crystal  space group  system  method  result  measured
Hf2TiAl  Fm-3m  -  MN12-SX  computed bandgap energy 0.00 eV  -
Nb6IrAl  Pm-3  -  r2SCAN+SOC  density of states N(E) averaged over approximately E_F ± 0.2 eV 0.814 states/eV per atom  -
gamma′-trinickel aluminide  Pm-3m  biaxially strained by +1.6% in the (001) plane, cell otherwise fixed  optB86b-vdW+SOC  density of states N(E) averaged over approximately E_F ± 0.2 eV 0.937 states/eV per atom; largest on-site spin moment 0.247 μB; max. abs. orbital moment on a single atom 0.016 μB  unstrained Ni3Al (cubic Cu3Au type (L1_2), Pm-3m): ordered moment = 0.075 μB (for Ni, magnetisation)
Mg2HgZn2Se5  I-4m2  -  DFT (PBEsol)  average electron effective mass 0.10 m0  -
Cs2ZnSn  Cmcm  -  DFT (PBEsol)  formation energy -0.18 eV atom⁻¹  -
K2CdFCl3  Immm  -  DFT (PBEsol)  average electron effective mass 0.46 m0  -
CsTlK2I4  P2/m  -  DFT (LDA)  average electron effective mass 0.49 m0  -
sodium tetrachloromercurate  Cmmm  -  DFT (LDA)  average electron effective mass 0.43 m0  -